| Formula | Space group | experimental value | Theory | Mean electron effective mass [m_e] |
|---|---|---|---|---|
| MgIn2Si2O8 | P21/c, no. 14 | - | DFT (r2SCAN) | 0.39 |
| Na2ZnGeO4 | Pc, no. 7 | - | DFT (r2SCAN) | 0.39 |
| LiLuO2 | I41/amd, no. 141 | - | DFT (PBE) | 0.44 |
| α-cuprous aluminum tetrachloride | - | - | DFT (r2SCAN) | 0.42 |
| Cu3CdSeI3 | P-3m1, no. 164 | - | r2SCAN+D4 | 0.36 |
| HgSbO3 | P-31m, no. 162 | - | DFT (r2SCAN) | 0.21 |
| half-Heusler yttrium palladium bismuthide | - | - | r2SCAN+rVV10 | 0.50 |
| LiMnBr3 | R-3, no. 148 | - | r2SCAN+U | 3.82 |
| NbSe2I2 | C2/m, no. 12 | - | DFT (r2SCAN) | 1.37 |
| Ag2SrSiS4 | I-42m, no. 121 | - | DFT (r2SCAN) | 0.27 |
| Ba3Mn2Cd4Sb6 | C2/m, no. 12 | - | r2SCAN+rVV10 | 0.44 |
| Sr2GaNbO6 | I4/m, no. 87 | - | r2SCAN+rVV10 | 1.87 |
| ordered SnSe0.5S0.5 | Pmc21, no. 26 | - | DFT (r2SCAN) | 0.23 |
| Ba2Pb | Pnma, no. 62 | - | r2SCAN+rVV10 | 0.33 |
| NaGeH(OH) | R-3m, no. 166 | - | r2SCAN+rVV10 | 0.11 |
| LiCrSn2Se6 | C2/m, no. 12 | - | r2SCAN+rVV10 | 0.75 |
| PbCN2 (lead cyanamide) | C2/m, no. 12 | - | r2SCAN+rVV10 | 0.64 |
| Tl2NiMnO6 | R3, no. 146 | - | r2SCAN+U | 0.34 |
| ZrSeS | P-3m1 | - | HSE06 with spin-orbit coupling where it matters | 0.64 |
| AgIn2Se3I | P1, no. 1 | - | r2SCAN+rVV10 | 0.19 |
| α-ruthenium tetraphosphide | - | - | DFT (r2SCAN) | 0.76 |
| SrGa2O4 (strontium gallate) | P6322, no. 182 | - | DFT (r2SCAN) | 0.39 |
| Tl2MgHfS4 | C2/c, no. 15 | - | r2SCAN+rVV10 | 0.64 |
| zinc-blende CuCl | F-43m | electron mass = 0.43 m_e (experimental value from a literature table) | r2SCAN+rVV10 | 0.29 |